Simulation summary

With HSE06, we obtain for SnZn2Te2Se2 [P2] (pressurized to 2 GPa) a mean atomic volume of 28 Å^3/atom.
With DD-r2SCANH, we obtain for ThMgI4Br2 [C2/m] a calculated band gap of 4.8 eV.
Calculations on ordered Ge0.5Si3.5C [R3m] with PBEsol (remark: without LO-TO splitting) yield an ω_max(Γ) of 743 cm⁻¹.
Calculations on ordered NdP0.5Sb0.5 [P4/mmm] with MACE-MPA-0 (machine-learned potential) (remark: not the ground state) yield a heat of formation of -1.3 eV/atom.
With r2SCAN, we obtain for Sn2Ga4TeS [I-4] a largest normal-mode wavenumber at the simulation cell's Brillouin-zone center of 246.0 cm⁻¹ and an energy of mixing ΔE_mix (reference states: Ga2SnTe and Ga2SnS, both in space group I-42d) of 12.49 meV/atom.
With PBEsol, we obtain for Pb4Se2STe [Cmmm] (remark: doubtful: the gap is so narrow that the bands may be crossed or inverted) a calculated band gap of 0.1 eV.
Calculations on HgAt2 [P42/nmc] with HSE06+D3 yield a minimum optical phonon frequency ω_min at the Γ point (imaginary modes negative) of 13.67 cm⁻¹.
Calculations on SnMnF6 [P-1] with MACE-MPA-0 (machine-learned potential) (remark: not the ground state) yield a mean atomic volume of 17 Å^3/atom. Experimentally, SnMnF6 (R-3) has a volume of 14.93 Å³/atom (diffraction).
Calculations on ilmenite-type MgSnO3 [R-3] with LDA (remark: doubtful: it includes the strain energy of another functional's geometry) yield a heat of formation of -2.5 eV/atom.
With PBEsol, we obtain for SnPb3Ge8 [Cm] a bulk modulus K of 49 GPa.
With PBEsol, we obtain for CdPb2Se2Te [P-3m1] a calculated band gap of 0.4 eV.
Calculations on HgZnAg8Sr2 [P-6m2] with r2SCAN (remark: without LO-TO splitting) yield an ω_max(Γ) of 204 cm⁻¹.
With HSE06, we obtain for Sr2CrNbO6 [C2/m] (remark: not the ground state; without LO-TO splitting) an ω_max(Γ) of 857 cm⁻¹.
Calculations on CuRuP [F-43m] with r2SCAN+SOC yield a DOS within ~0.2 eV of EF of 0.469 states/eV per atom and a mean Fermi velocity ⟨vF⟩ of 6.330 10⁵ m/s.
Calculations on orthorhombic SnTi3 with BEEF-vdW yield a calculated band gap of 0.0 eV.
With LDA, we obtain for Mo3HfN4 [I4/mmm] a DOS within ~0.2 eV of EF of 0.659 states/eV per atom.
Calculations on GaAl6P3As4 [R3m] with r2SCAN yield a unit cell dimension a of 3.952 angstrom, a c of 67.78 angstrom, a ρ of 3.392 g/cc and a mean NN distance of 2.403 angstrom.
Calculations on NbVP2 [Pmc21] (constrained to the VWP2 lattice) with r2SCAN yield a DOS within ~0.2 eV of EF of 0.396 states/eV per atom.
Calculations on SnGe5P6 [Cm] with LDA+SOC yield a DOS within ~0.4 eV of EF of 0.085 states/eV per atom.
Calculations on Li2GeSe2Te [Imm2] with PET-OMAD-S (machine-learned potential) yield a GH of 9.55 GPa, an aggregate Young's modulus Y (VRH) of 25.64 GPa, a νH of 0.343, an isotropic aggregate VP of 3.122 km s⁻¹, a polycrystalline transverse sound velocity of 1.526 km s⁻¹ and a Debye temperature from elastic constants of 174.3 K.
With r2SCAN, we obtain for GaIn3P2As2 [P3m1] (remark: without LO-TO splitting) an ω_max(Γ) of 335 cm⁻¹.
Calculations on TlAgI2 [I4/mcm] (pressurized to 3 GPa) with DD-r2SCANH yield a calculated band gap of 2.2 eV.
With r2SCAN, we obtain for CsRb2BiF6 [R3] (+1% biaxial strain in the (0001) plane, other dimensions held) a static dielectric constant κ of 7.
With PBEsol, we obtain for BiScF6 [R-3] a static dielectric constant κ of 10.
Calculations on HgInSe [P-6m2] with MACE-MPA-0 (machine-learned potential) yield a heat of formation of -0.3 eV/atom.
With optPBE-vdW, we obtain for Li4Na2PSb [Pmm2] a hole effective mass (harmonic mean over directions) of 0.389 m_e, a GH of 15.56 GPa, an aggregate Young's modulus Y (VRH) of 38.19 GPa, a νH of 0.227 and an isotropic aggregate VP of 4.413 km s⁻¹.
With PET-OMAD-S (machine-learned potential), we obtain for BiZn4CsAs2 [P4/mmm] (pressurized to 2 GPa) a mean atomic volume of 23 Å^3/atom.
Calculations on In2LuBa [P4/mmm] with WC yield a DOS within ~0.2 eV of EF of 0.720 states/eV per atom and a mean Fermi velocity ⟨vF⟩ of 4.548 10⁵ m/s.
With r2SCAN+D3(BJ), we obtain for Bi3SbSe3Te3 [R3m] a hole effective mass (harmonic mean over directions) of 0.336 m_e.
With SevenNet-l3i5 (machine-learned potential), we obtain for HfSrF6 [Fm-3m] a minimum optical phonon frequency ω_min at the Γ point (imaginary modes negative) of -46.45 cm⁻¹.
Calculations on CuHg4 [I4/mmm] with HSE12 yield a DOS within ~0.2 eV of EF of 0.309 states/eV per atom.
Calculations on CaSr2BaSe4 [P2/m] (uniaxial strain ∥ [100]: -3%) with PBEsol yield an E(ε) − E(0) of 5.005 meV/atom and a uniaxial stress σ (positive in tension) of -1.746 GPa.